{"formula": "Li2NiCuO4", "sg": "Imma", "xc": "DFT-PBEsol", "volume [Å³/atom]": 8.6}
{"formula": "tetragonal HfZrGeSnO8", "sg": "No. 82", "xc": "DFT-PBE", "volume [Å³/atom]": 11.2}
{"formula": "orthorhombic TiSiO4", "sg": "No. 30", "xc": "rigid-ion Morse (force field)", "remark": "doubtful: it relaxed to a cell whose proportions differ from the given one's by over 8%", "volume [Å³/atom]": 9.8}
{"formula": "monoclinic Si3CGe2", "sg": "No. 8", "xc": "DFT (r2SCAN)", "volume [Å³/atom]": 17.1}
{"formula": "bcc Pt", "lab value": "Pt (Fm-3m): volume 15.09 Å³/atom (diffraction)", "xc": "SevenNet-l3i5 (machine-learned potential)", "volume [Å³/atom]": 15.9}
{"formula": "CsPbBr2I", "sg": "Amm2", "xc": "PET-MAD-S 1.6 (machine-learned potential)", "volume [Å³/atom]": 44.7}
{"formula": "trigonal zirconium tungsten molybdenum nitride (ZrWMo4N6)", "sg": "No. 156", "xc": "PET-OMat-S (machine-learned potential)", "volume [Å³/atom]": 10.4}
{"formula": "tetragonal Pd-Ag compound Pd3Ag", "sg": "No. 139", "xc": "DFT-PBE", "volume [Å³/atom]": 16.0}
{"formula": "tetragonal In2PAs", "sg": "No. 115", "xc": "GFN1-xTB (tight binding)", "volume [Å³/atom]": 27.2}
{"formula": "monoclinic hafnium tantalum carbide (HfTaC2)", "sg": "No. 8", "xc": "DFT (r2SCAN)", "volume [Å³/atom]": 11.7}
{"formula": "tetragonal potassium bismuth hafnium oxide (KBiHf2O6)", "sg": "No. 121", "xc": "DFT (r2SCAN)", "volume [Å³/atom]": 13.5}
{"formula": "rhombohedral strontium calcium fluoride (SrCaF4)", "sg": "No. 166", "case": "under biaxial strain of +1.5% in the (0001) plane", "xc": "DFT-PBEsol", "volume [Å³/atom]": 14.8}
{"formula": "monoclinic Cd3In2GeO8", "sg": "No. 8", "xc": "DFT-PBE", "volume [Å³/atom]": 14.1}
{"formula": "rhombohedral ruthenium cobalt iridium silicide (Ru2CoIrSi8)", "sg": "No. 160", "case": "P = 3 GPa", "xc": "PET-MAD-S 1.6 (machine-learned potential)", "volume [Å³/atom]": 14.2}
{"formula": "tetragonal hafnium lead oxide (HfPbO4)", "sg": "No. 115", "xc": "MACE-MPA-0 (machine-learned potential)", "volume [Å³/atom]": 12.2}
{"formula": "NaBaCeAsO6", "sg": "F-43m", "xc": "MACE-MPA-0 (machine-learned potential)", "volume [Å³/atom]": 13.9}